First-principles data

Formula; Symmetry; System; expt.; Theory; Remark; Result
hexagonal close-packed silver; -; (112̄0) facet, film thickness 8.6 Å; Ag (Fm-3m): work function 4.52 eV; GGA-PBEsol; -; vacuum work function 4.30 eV
SiO2; Pna21; (010) surface, 17.8 Å film; SiO2 (amorphous): electron affinity 0.9 eV (300 K, approximate); r²SCAN; -; electron affinity 3.72 eV
ZnCdSSe; R3m; (112̄0) facet, film thickness 8.2 Å; Cd0.5Zn0.5S0.5Se0.5 (wurtzite, P63mc): band gap 2.45 eV (film, 300 K, optical transmission); HSE06@PBE; -; theoretical E_g^dir 2.550 eV
HfSe2; P-3m1; Br substituting for Se, under -0.75% of biaxial strain in the (0001) plane, 5.56% Br; -; PBE+D3(BJ); -; "lattice parameter a 3.687 Å; lattice parameter c 6.128 Å; mean distance between the dopant and its 3 nearest neighbours 2.789 Å; ΔV/V (per-atom volumes) 0.527 %"
Al₃Pd₂; C2/m; (112̄0) biaxial strain, ε_∥ = -1.5%; -; GGA-PBEsol; -; DOS near E_F (about ±0.4 eV) 0.249 states/eV per atom
GaInNAs; -; (112̄0) surface slab, roughly 7 angstroms thick, using the ordered phase's crystallographic axes; -; r²SCAN; -; E_vac − E_VBM 4.66 eV
zincblende SiGe; -; (110) facet, H-terminated 6.0 Å slab; -; RPBE; -; electron affinity 3.09 eV
löllingite-type ruthenium diarsenide; -; (010) facet, film thickness 12.3 Å; -; r²SCAN; -; theoretical E_g^dir 0.515 eV
kesterite CZTSe; I4̄; -; formation enthalpy -391.91 kJ/mol (298 K, calorimetry from elements); BLYP; doubtful: it includes the strain energy of another functional's geometry; E_form -0.38 eV atom⁻¹
HfZr2CN2; Imm2; (010) surface, 9.1 Å film; -; PET-OMAD-S (machine-learned potential); -; surface energy γ 1.55 J/m^2
Mn2CuSn; Ama2; (100) surface, 8.6 Å film; -; GGA-PBEsol; -; "DOS near E_F (about ±0.2 eV) 0.794 states/eV per atom; spin polarisation of the electronic states near the Fermi level -15.49 %; largest on-site spin moment 3.186 μ_B"
BaPbSn2S4; C2/m; (010) surface, 8.4 Å film; -; GGA-PBEsol; -; E_vac − E_VBM 4.04 eV
Al2In2AsSb3; Amm2; -; -; PBEsol+D3; -; theoretical band-gap energy 0.00 eV
TaNb6P7; P-6m2; neutral P vacancy (site 4 of 4), 42-atom cell, from the pure elements; -; GGA-PBE; doubtful; energy of formation 3.74 eV
thallium(I) oxide (Tl₂O); -; nanosheet; -; r2SCAN+D3(BJ); -; E_vac − E_VBM 5.01 eV
LiCAF (LiCaAlF₆); P312; -; LiCaAlF6 (P-31c): volume 11.63 Å³/atom (diffraction); GGA-PBEsol; -; average volume per atom 11.6 A^3/atom